{"formula": "CdO", "sg": "P4_2/mnm", "xc": "vdW-DF", "theoretical energy band gap [eV]": 0.00, "experiment": "CdO (rock-salt, Fm-3m): band gap 0.8 eV (298 K, indirect)"}
{"formula": "face-centered cubic Cd", "xc": "DFT-PBE", "remark": "doubtful", "average vF [10⁵ m/s]": 14.28}
{"formula": "Pb3Zr2TiO9", "sg": "Amm2", "xc": "MACE-MPA-0 (machine-learned potential)", "softest optical mode frequency at q = 0 (negative if unstable) [cm-1]": -84.93}
{"formula": "FePtPd2", "sg": "F-43m", "case": "on the lattice of FePtNi2", "xc": "DFT-PBE", "magnetization M [μ_B/atom]": 0.85}
{"formula": "HfZr", "sg": "P-6m2", "case": "(0001) plane strained biaxially by -3%", "xc": "DFT (r2SCAN)", "electronic density of states near the Fermi level (within about 0.2 eV) [states/eV per atom]": 0.811, "average vF [10⁵ m/s]": 3.556, "strain-induced change in total energy [meV atom⁻¹]": 27.41, "average in-plane normal stress (+ tensile, − compressive) [GPa]": -6.418}
{"formula": "Ge7Hf6Sn", "sg": "C2/m", "xc": "vdW-DF-C09", "theoretical energy band gap [eV]": 0.00}
{"formula": "AgCu2Ti", "sg": "F-43m", "xc": "SevenNet-0 (machine-learned potential)", "softest optical mode frequency at q = 0 (negative if unstable) [cm-1]": 86.58}
{"formula": "AlB2N3", "sg": "R32", "case": "at a pressure of 0.5 GPa", "xc": "r2SCAN+rVV10", "average volume per atom [Å^3/atom]": 9.8}
{"formula": "monoclinic Li2O3Zr", "sg": "C2/c", "case": "(001)-plane biaxial strain: +1%, cell clamped out of plane", "xc": "rigid-ion Morse (force field)", "strain-induced change in total energy [meV atom⁻¹]": 1.731, "average in-plane normal stress (+ tensile, − compressive) [GPa]": 2.678}
{"formula": "AgCuIn2S2Se2", "sg": "P-4", "xc": "DFT-PBE", "average volume per atom [Å^3/atom]": 25.2}
{"formula": "Al6TaW", "sg": "P4/mmm", "xc": "DFT-PBE", "average volume per atom [Å^3/atom]": 15.6}
{"formula": "GaIn3P2Sb2", "sg": "Cmm2", "xc": "PET-OMAD-S (machine-learned potential)", "average volume per atom [Å^3/atom]": 28.2}
{"formula": "S3TeZn4", "sg": "Cm", "xc": "DFT-PBE", "unit-cell parameter a [Å]": 14.76, "lattice parameter b [Å]": 3.985, "c [Å]": 6.880, "D_calc [g/cm^3]": 4.500, "⟨dNN⟩ [Å]": 2.401, "conventional unit-cell parameter β [deg]": 117.7}
{"formula": "rock-salt GeS", "xc": "DFT-PBEsol", "polycrystalline shear modulus in the Voigt-Reuss-Hill approximation [GPa]": 54.05, "E_Hill [GPa]": 129.8, "c11 [GPa]": 199.7, "c12 [GPa]": 8.58, "c44 [GPa]": 36.20, "Poisson's ratio (Voigt–Reuss–Hill average)": 0.201}
{"formula": "AsBiCaMn", "sg": "I4/mmm", "case": "(001) plane strained biaxially by +4.5%", "xc": "HSE03", "largest atomic spin magnetic moment [μ_B]": 4.188}
{"formula": "CrFeNiCu", "sg": "P4mm", "xc": "optB86b-vdW", "average volume per atom [Å^3/atom]": 11.1}
{"formula": "CoCu2Ni", "sg": "P4mm", "xc": "SevenNet-l3i5 (machine-learned potential)", "average volume per atom [Å^3/atom]": 11.3}
{"formula": "ScTaO4", "sg": "I41/a", "xc": "DFT (r2SCAN)", "ΔHf [eV per atom]": -3.45}
{"formula": "O3SiZn", "sg": "C2/m", "xc": "PW91", "average volume per atom [Å^3/atom]": 9.8, "experiment": "O3SiZn (C2/c): volume 11.05 Å³/atom (diffraction)"}
{"formula": "Hf3N5Zr2", "sg": "C2/m", "xc": "SevenNet-0 (machine-learned potential)", "bulk modulus [GPa]": 270}
{"formula": "Cd4SSe2Te", "sg": "Pmm2", "case": "uniaxially strained by +1.5% along [100]", "xc": "DFT-PBE", "me* [m_e]": 0.06}
{"formula": "double perovskite La2LiO6Ru", "case": "(010) plane strained biaxially by -2.25%", "xc": "HSE06@PBE", "theoretical energy band gap [eV]": 2.13}
{"formula": "In2PSb", "sg": "P3m1", "xc": "PET-MAD-S 1.6 (machine-learned potential)", "bulk modulus [GPa]": 51}
{"formula": "GaNi2O4", "sg": "Fd-3m", "xc": "PBE+U", "average volume per atom [Å^3/atom]": 10.3}